First-principles data

When EuY<sub>3</sub>Pd<sub>4</sub>Ge<sub>4</sub> in Pmmn is calculated with PBE+U, the largest atomic spin magnetic moment is 6.680 μ_B.
When Nb<sub>3</sub>VSe<sub>4</sub>Te<sub>4</sub> in P3m1 (+3% (10-10) biaxial strain) is calculated with PBE+D3(BJ), the largest atomic spin magnetic moment is 0.830 μ_B, the energy difference ΔE with respect to the unstrained lattice is 10.34 meV per atom and the direction-averaged in-plane stress σ<sub>ip</sub> (positive for tension) is 2.398 GPa.
When vanadium monotelluride in Cmcm is calculated with rVV10, the largest atomic spin magnetic moment is 1.892 μ_B.
When nickel tantalate in P-1 (-1% (001) biaxial strain) is calculated with DFT-PBEsol, the largest atomic spin magnetic moment is 1.508 μ_B, the energy difference ΔE with respect to the unstrained lattice is 1.340 meV per atom and the direction-averaged in-plane stress σ<sub>ip</sub> (positive for tension) is -1.806 GPa. When NiTa2O6 (P42/mnm) is measured, the ordered moment is 1.93 μB (for Ni, at 2 K, by neutron diffraction, on a powder).
We ran DFT-PBEsol on Ba<sub>2</sub>In<sub>2</sub>MnO<sub>6</sub> in I4/mmm and found that its largest atomic spin magnetic moment is 3.594 μ_B.
When Li<sub>6</sub>CuVF<sub>12</sub> in R-3 is calculated with PBE+U, the largest atomic spin magnetic moment is 1.010 μ_B.
When KMnTiO<sub>4</sub> in Pmc2<sub>1</sub> is calculated with DFT (r2SCAN), the largest atomic spin magnetic moment is 3.760 μ_B.
When HgFe<sub>2</sub>S<sub>4</sub> in Fd-3m is calculated with hybrid DFT (HSE06), the largest atomic spin magnetic moment is 1.164 μ_B.
When a sheet of CoCl2 (+2.4% biaxial strain in its plane) is calculated with DFT-PBE, the largest atomic spin magnetic moment is 2.522 μ_B, the energy difference ΔE with respect to the unstrained lattice is 6.304 meV per atom and the mean normal membrane stress (tension positive) is 1.112 N/m.
We ran PBE+U on Tl2V3BiO8 in C2/m and found that its largest atomic spin magnetic moment is 1.890 μ_B.
When Ca2CdNiO6 in P4/mmm is calculated with BLYP (remark: doubtful), the largest atomic spin magnetic moment is 0.507 μ_B.
We ran PBE+U on RbMnZn3F9 in P-6c2 and found that its largest atomic spin magnetic moment is 4.680 μ_B.